First-principles data

Compound & Space group & System & Theory & Volume per atom [Å³ per atom] & measured \\
\hline
Ca2ZnRu2 & C2/m & - & HSE06 & 21 & - \\
Ga2Au2GeO6 & C2/m, No. 12 & under 9 GPa & optPBE-vdW & 12 & - \\
SnAlCo2Fe8 & I4/mmm, No. 139 & - & HSE06 & 13 & - \\
CaLi2Na2P2 & R-3m, No. 166 & under uniaxial strain of -2.4% in the [1-100] direction & PET-OMAD-S+D3(BJ) (machine-learned potential) & 18 & - \\
FePt2 & Immm & - & MACE-MPA-0 (machine-learned potential) & 15 & - \\
Lu4Ba3O9 & R3, No. 146 & - & PBEsol & 16 & volume = 16.24 Å³/atom (diffraction) \\
Hg2CdMgSeTe3 & Cm, No. 8 & - & r2SCAN & 33 & - \\
PbHfSe3Te & P3m1, No. 156 & +1.6% biaxial strain parallel to (0001) & rVV10 & 29 & - \\